β-GeSe2 (P21/c): theory against experiment

Formation energy. Calculations give -0.21 eV/atom with optB86b-vdW, -0.282 eV/atom with HSE06+D3, -0.3 eV/atom with r2SCAN+D4 and -0.292 eV/atom with r2SCAN+rVV10. Experiment gives -102 kJ/mol, or -0.353 eV per atom (formation enthalpy, by combustion calorimetry in fluorine).

Density. Calculations give 4.39 g/cm³ with optB86b-vdW, 4.27 g/cm³ with r2SCAN+D4, 4.61 g/cm³ with HSE06+D3 and 4.34 g/cm³ with r2SCAN+rVV10. Measurements give 4.39 g/cm³ (layered, α-GeS2 type).

Band gap. Calculations give 2.94 eV with DD-RSH-CAM with spin-orbit coupling, 2.42 eV with HSE06+D3, 1.85 eV with r2SCAN+rVV10, 1.87 eV with r2SCAN+D4, 2.44 eV with HSE06, 1.37 eV with optB86b-vdW, 2.81 eV with HISS, 2.96 eV with an optimally tuned hybrid with spin-orbit coupling and 2.80 eV with DD-r2SCANH with spin-orbit coupling. In the lab it is 2.5 eV (crystalline) and 2.74 eV (at an unstated temperature).